First-principles data

| formula | space group | case | theory | remark | calculated band gap [eV] | experiment |
|---|---|---|---|---|---|---|
| SrCdO2 (strontium cadmium oxide) | I41/amd, #141 | - | HSE06 hybrid DFT | - | 2.70 | - |
| SrZn2Sb2 | Pnma | - | HSE06 hybrid DFT | - | 0.61 | SrZn2Sb2 (P-3m1): band gap = 0.27 eV (polycrystal, thermal gap from the Seebeck maximum) |
| AuAlSeS | R3m, #160 | - | HSE06 hybrid DFT | - | 2.05 | - |
| KBaPb2Hf2TiTaS12 | Pm, #6 | - | HSE06 hybrid DFT | - | 1.19 | - |
| GaZr2TaO8 (gallium zirconium tantalum oxide) | P-1, #2 | - | r2SCAN meta-GGA | - | 3.98 | - |
| CuBe3GaO5 (copper beryllium gallium oxide) | R3m, #160 | - | HSEsol | - | 3.67 | - |
| VW2Si6 (vanadium tungsten silicide) | I4/mmm, #139 | - | r2SCAN meta-GGA | - | 0.00 | - |
| Cs12BaSn5I12 | P3m1 | - | r2SCAN meta-GGA | - | 0.00 | - |
| TcTeSe | F-43m, #216 | - | HSE06 hybrid DFT | - | 0.36 | - |
| Zr6TeS17 | Pm, #6 | start: r²SCAN | GW (G0W0@r²SCAN) | - | 0.93 | - |
| RbTlEr4Ta2W4O24 | P21, #4 | - | PBE0 | 4f levels left out | 6.56 | - |
| LiLaPt2O4 (lithium lanthanum platinum oxide) | P42/mmc, #131 | - | HSE06 hybrid DFT | - | 1.11 | - |
| Cd3InGaAs2Se2S | Cm, #8 | - | r2SCAN meta-GGA | - | 0.58 | - |
| RbKB24N24(N3)2 | P1, #1 | - | HSE06 hybrid DFT | - | 4.70 | - |
| ZnSiF6 | R-3, #148 | - | HSE06 hybrid DFT | - | 8.60 | - |
| Cu3AlTe4 | Pmn21 | - | r2SCAN meta-GGA | - | 0.00 | - |
| Pb4MgS5 (lead magnesium sulfide) | I4/m, #87 | - | r2SCAN meta-GGA | - | 1.34 | - |
| YTaNb2O6 (yttrium tantalum niobium oxide) | C2221, #20 | - | HSE06 hybrid DFT | - | 2.27 | - |
| Na2VTe2 (sodium vanadium telluride) | R-3m, #166 | - | HSE06+D3 | - | 2.44 | - |
| MgCdSi2As2P2 | P1, #1 | - | r2SCAN meta-GGA | - | 1.62 | - |
| Hf3SnO8 (hafnium tin oxide) | Immm, #71 | - | G0W0 with spin-orbit coupling | - | 5.01 | - |
| BeV2O4 (beryllium vanadium oxide) | P21/c, #14 | - | r²SCAN+U | - | 0.94 | - |
| ilmenite-type ZnGeO3 | R-3 | - | G0W0 with spin-orbit coupling | - | 5.00 | - |
| ordered MnTe0.5S0.5 | Pmn21, #31 | - | HSE06 hybrid DFT | - | 2.45 | - |
| KNa4Ca4(AsO4)4F | P1, #1 | - | HSE06 hybrid DFT | - | 5.71 | - |
| KNbSe2 (potassium niobium selenide) | P21/m, #11 | - | r²SCAN+rVV10 | - | 0.00 | - |
| Zr-Fe-Ru-Sn compound ZrFeRuSn | F-43m, #216 | - | HSE06 hybrid DFT | - | 0.00 | - |
| GeS2 | I-42d, #122 | - | G0W0 with spin-orbit coupling | - | 4.22 | GeS2 (amorphous): optical gap = 3.2 eV (298 K, approximate) |
| KNa2CoV2O8 | P-3m1, #164 | - | HSE06 hybrid DFT | - | 3.98 | - |
| Ti-Mo-Cu compound Ti2MoCu | P4/mmm, #123 | - | r2SCAN meta-GGA | - | 0.00 | - |
| Ni-Be-Zn compound NiBe4Zn | F-43m, #216 | - | r2SCAN meta-GGA | - | 0.00 | - |
| Ag-Zn-Ga compound AgZn2Ga | P-6m2, #187 | - | r²SCAN+rVV10 | - | 0.00 | - |